crystal	symmetry	system	theory	remark	result	observed
Lu4S	R-3m	-	MACE-MPA-0 (machine-learned potential)	-	incompressibility 57 GPa	-
Cs2ThSnS4	P2/m, No. 10	-	r²SCAN	without LO-TO splitting	maximum zone-center phonon frequency (no LO-TO splitting) 287 1/cm	-
Cu2ZnSnSe3Te	Cm, No. 8	-	r²SCAN	-	lowest q = 0 optical phonon frequency ν_opt (minus sign if imaginary) 56.65 1/cm	-
YbPdLi4	F-43m, No. 216	-	HSE	-	calculated Eg 0.00 eV	-
BaCaC4N4S4	C2, No. 5	-	GGA-PBEsol	-	hole effective mass mh* harmonically averaged over directions 1.866 m_0; shear modulus (VRH average) 10.01 GPa; Young's modulus (Voigt–Reuss–Hill average) 26.31 GPa; Poisson's ratio (Hill) 0.315; vL (polycrystal) 3.803 km/s	-
Sr2AgAuO4	C2/m, No. 12	-	GGA-PBEsol	-	volume per atom 15.3 Å3/atom	-
Nb4Se3S5	Cm, No. 8	-	r2SCAN+D3(BJ)	-	volume per atom 20.3 Å3/atom	-
Sc6NiRu2Ir3	C2/m	-	DFT-LDA	doubtful: it includes the strain energy of another functional's geometry	enthalpy of formation -0.82 eV atom⁻¹	-
GeSn4C	Cm	at 1.5 GPa	GGA-PBEsol	without LO-TO splitting	maximum zone-center phonon frequency (no LO-TO splitting) 605 1/cm	-
CdIn2Te4	I4/m	-	HSE	without LO-TO splitting	maximum zone-center phonon frequency (no LO-TO splitting) 189 1/cm	CdIn2Te4 (I-42m): highest zone-centre phonon = 169 cm⁻¹ (infrared reflectivity)
KLaPbF6	P3	-	RS-DDH	-	calculated Eg 8.16 eV	-
Ti2InGa	P4/mmm, No. 123	-	HSE	without LO-TO splitting	maximum zone-center phonon frequency (no LO-TO splitting) 261 1/cm	-